Computed values

Formula; Symmetry; System; experiment; Method; Atomic volume [Å^3/atom]
hexagonal WSiC2; P6_3mc; -; -; CHGNet 0.3.0 (machine-learned potential); 11.5
tetragonal Pt2Ag2AlAs; P4mm; -; -; DFT-PBEsol; 16.9
rock-salt ScN; Fm-3m; -; volume = 11.46 Å³/atom (diffraction); SCAN; 11.4
monoclinic ordered In0.375Ga0.625P; Pm; -; -; PET-OMat-S (machine-learned potential); 22.8
cubic PbSrTi2O6; Fm-3m; -; -; DFT-r2SCAN; 12.1
tetragonal LaLuAl2O6; I-42m; +1% biaxial strain in the (001) plane; -; DFT-r2SCAN; 10.5
CaMnBi2; I-4m2; -; CaMnBi2 (P4/nmm): volume = 28.05 Å³/atom (diffraction); PET-OMat-S (machine-learned potential); 27.9
trigonal Sn2Pb4C3Ge3; P3m1; -; -; r2SCAN+rVV10; 23.2
AlN; Fm-3m; +1% biaxial strain in the (111) plane; unstrained AlN (P63mc): volume = 10.43 Å³/atom (diffraction); DFT-PBE; 8.6
tetragonal TeMoO6; P4mm; -; -; PW91; 13.8
tetragonal ordered Ba0.5Sr0.5TiO3; P4/mmm; -; -; DFT-PBE; 12.7
Cd3Zn3S4Se2; P3m1; -; -; PET-MAD-S 1.6 (machine-learned potential); 23.4